{"formula": "FeNbZn2", "sg": "P4/mmm", "xc": "PET-OMat-S (machine-learned potential)", "lowest optical phonon at the zone centre (negative if imaginary) [cm⁻¹]": 128.0}
{"formula": "CSi7", "sg": "Amm2", "case": "under biaxial strain of -3.6% in the (001) plane", "xc": "DFT-LDA", "density of states within about 0.2 eV of the Fermi level [states/eV per atom]": 0.122}
{"formula": "layered hexagonal AlN", "sg": "P63/mmc", "experiment": "AlN (wurtzite, P63mc): band gap 6.28 eV (300 K)", "xc": "DFT (PBEsol)", "computed band gap [eV]": 3.34}
{"formula": "Pb7Sn", "sg": "Pmm2", "case": "2 GPa", "xc": "DFT (PBEsol)", "volume [Å³/atom]": 38.2}
{"formula": "antiperovskite rubidium auride oxide", "sg": "Pm-3m", "xc": "HSE06 hybrid DFT", "remark": "doubtful: the step to a band edge, which was taken from another method's bands, may not hold here", "computed smallest direct gap [eV]": 1.107}
{"formula": "LiBeAs", "sg": "P4/nmm", "case": "+2% uniaxial strain along [100]", "xc": "PET-OMat-S (machine-learned potential)", "energy relative to the unstrained cell [meV/atom]": 2.546, "uniaxial stress, positive in tension [GPa]": 2.701}
{"formula": "Hf2NbO8Zr", "sg": "Pmm2", "case": "+2.4% biaxial strain in (010), no Poisson relaxation", "xc": "DFT-LDA", "energy relative to the unstrained cell [meV/atom]": 16.31, "mean in-plane stress, positive in tension [GPa]": 10.02}
{"formula": "CMn3Zn", "sg": "Pm-3m", "case": "without spin polarization", "xc": "RPBE", "density of states within about 0.4 eV of the Fermi level [states/eV per atom]": 1.540}
{"formula": "Mg2PBr", "sg": "R3m", "xc": "PBE+D3", "elastic constant C33 [GPa]": 35.05, "elastic constant C44 [GPa]": 6.19}
{"formula": "ClPZr", "sg": "P3m1", "case": "+2.4% biaxial strain in (0001), no Poisson relaxation", "xc": "PBE+D3(BJ)", "energy relative to the unstrained cell [meV/atom]": 8.798, "mean in-plane stress, positive in tension [GPa]": 2.807}
{"formula": "ReS4W", "sg": "P-6m2", "case": "2 GPa", "xc": "PBE+D3(BJ)", "volume [Å³/atom]": 16.5}
{"formula": "Be3HgS2Se2", "sg": "Pmm2", "case": "under biaxial strain of -2% in the (010) plane", "xc": "GW (G0W0 from PBE)", "computed smallest direct gap [eV]": 2.326}
{"formula": "PtSSe3V", "sg": "P3m1", "xc": "PBE+D3(BJ)", "lattice constant a [Å]": 3.581, "lattice constant c [Å]": 10.48, "density [g/cm³]": 7.350, "mean distance to the nearest neighbour [Å]": 2.470, "shortest distance from Pt to its first shell of neighbours [Å]": 2.487, "longest distance from Pt to its first shell of neighbours [Å]": 2.493}
{"formula": "N2NbTa", "sg": "Cm", "case": "uniaxially strained by +2.4% along [001]", "xc": "DFT-LDA", "remark": "doubtful", "energy relative to the unstrained cell [meV/atom]": 8.485}
{"formula": "AgFe2Mn3O8", "sg": "R3m", "case": "3 GPa", "xc": "DFT (PBE)", "computed band gap [eV]": 0.00}
{"formula": "LiCdO2", "sg": "R-3m", "xc": "SevenNet-l3i5 (machine-learned potential)", "elastic constant C44 [GPa]": 17.16, "Poisson's ratio (Hill average)": 0.356, "longitudinal speed of sound in a polycrystal [km/s]": 4.377, "transverse speed of sound in a polycrystal [km/s]": 2.071, "elastic Debye temperature [K]": 307.9}
{"formula": "Al4Cu3Pt", "sg": "P4/mmm", "case": "under biaxial strain of +3% in the (001) plane", "xc": "PET-MAD-S 1.6 (machine-learned potential)", "volume [Å³/atom]": 13.8}
{"formula": "LiNO3 (lithium nitrate)", "sg": "R-3c", "experiment": "refractive index 1.435 (at 589 nm, along c)", "xc": "DFT (PBEsol)", "lowest optical phonon at the zone centre (negative if imaginary) [cm⁻¹]": 132.4, "mean electronic relative permittivity": 2.714, "long-wavelength refractive index (mean over directions)": 1.647, "birefringence (extraordinary less ordinary index)": -0.283}
{"formula": "Mg6ZnO7", "sg": "R-3m", "case": "+1% biaxial strain in the (11-20) plane, other dimensions held", "xc": "DFT (PBE)", "hole mass (harmonic mean over directions) [m_e]": 1.633, "energy relative to the unstrained cell [meV/atom]": 2.073, "mean in-plane stress, positive in tension [GPa]": 3.713}
{"formula": "AlInO3", "sg": "R3m", "case": "under biaxial strain of -1% in the (11-20) plane", "xc": "DFT (PBEsol)", "volume [Å³/atom]": 10.8}
{"formula": "4H diamond (carbon)", "sg": "P6_3/mmc", "experiment": "C (Fd-3m): volume 5.67 Å³/atom (diffraction)", "xc": "DFT-LDA", "volume [Å³/atom]": 5.5}
{"formula": "Sb3ScSe3Te3", "sg": "Cm", "case": "1 GPa", "xc": "DFT (PBE)", "lattice constant a [Å]": 14.27, "lattice constant b [Å]": 4.030, "lattice constant c [Å]": 10.55, "density [g/cm³]": 5.643, "mean distance to the nearest neighbour [Å]": 2.757, "shortest distance from Sb to its first shell of neighbours [Å]": 2.734}
{"formula": "AlAuCuPd", "sg": "F-43m", "case": "5 GPa", "xc": "DFT (PBEsol)", "volume [Å³/atom]": 14.1}
{"formula": "AgLiS", "sg": "Cmcm", "case": "+2% biaxial strain in (010), no Poisson relaxation", "xc": "HSE06@PBE", "computed band gap [eV]": 2.48}
{"formula": "K2CaC2O6", "sg": "R-3m", "case": "-1.5% biaxial strain in the (0001) plane", "xc": "PET-OMAD-S (machine-learned potential)", "energy relative to the unstrained cell [meV/atom]": 2.678, "mean in-plane stress, positive in tension [GPa]": -2.166}
{"formula": "Co10Pt5Ni", "sg": "Pm", "xc": "DFT (PBEsol)", "density of states within about 0.4 eV of the Fermi level [states/eV per atom]": 0.942, "spin polarisation near the Fermi level [%]": -55.39, "largest spin moment on one atom [μB]": 1.846}
{"formula": "ZnZrO3", "sg": "R3c", "xc": "rigid-ion Morse (force field)", "bulk modulus [GPa]": 180}
{"formula": "c-boron nitride", "experiment": "density 3.48 g/cm³ (cubic, theoretical full density), a = 3.615 Å (zincblende, 298 K)", "xc": "rev-vdW-DF2", "density [g/cm³]": 3.479, "mean distance to the nearest neighbour [Å]": 1.567, "lattice constant a [Å]": 3.618, "shortest distance from B to another atom [Å]": 1.567}
{"formula": "O5SnW", "sg": "Cm", "case": "under biaxial strain of +1.5% in the (001) plane", "xc": "DFT (PBEsol)", "volume [Å³/atom]": 13.0}
{"formula": "Ge4SSe3", "sg": "Cm", "xc": "GLLB-SC", "mean electron effective mass [m_e]": 0.26}
{"formula": "AlN2Sc", "sg": "R-3m", "xc": "DFT (PBE)", "shear modulus (Hill average) [GPa]": 147.1, "Young's modulus (Hill average) [GPa]": 360.8, "elastic constant C11 [GPa]": 449.0, "elastic constant C12 [GPa]": 122.4, "elastic constant C13 [GPa]": 84.85}
{"formula": "Hf2CN", "sg": "C2/m", "case": "C2/m order", "xc": "PW91", "density of states within about 0.4 eV of the Fermi level [states/eV per atom]": 0.209}